{"formula": "LaN", "sg": "P6₃/mmc", "experiment": "LaN (Fm-3m): volume = 18.30 Å³/atom (diffraction)", "xc": "SCAN+rVV10", "atomic volume [A^3/atom]": 21.2}
{"formula": "AuSrBaAs", "sg": "F4̄3m", "xc": "GGA-PBEsol", "atomic volume [A^3/atom]": 28.4}
{"formula": "TiMoS3Te", "sg": "P3m1", "xc": "rVV10", "atomic volume [A^3/atom]": 20.8}
{"formula": "Ta2W2MoN5", "sg": "P3m1", "case": "+2.4% uniaxial strain along [0001]", "xc": "r2SCAN meta-GGA", "atomic volume [A^3/atom]": 10.5}
{"formula": "L12 Cu3Al", "sg": "Pm-3m", "xc": "r2SCAN meta-GGA", "atomic volume [A^3/atom]": 12.1}
{"formula": "ZnCd₂Te₃", "sg": "P3m1", "case": "ε_biax = +0.5% in the (0001) plane", "xc": "Stillinger-Weber (force field)", "atomic volume [A^3/atom]": 32.1}
{"formula": "IrZrSb", "sg": "F4̄3m", "xc": "PET-OMat-S+D3(BJ) (machine-learned potential)", "atomic volume [A^3/atom]": 20.8}
{"formula": "SnHf₃Se₆Te₂", "sg": "P2/m", "xc": "rVV10", "atomic volume [A^3/atom]": 28.3}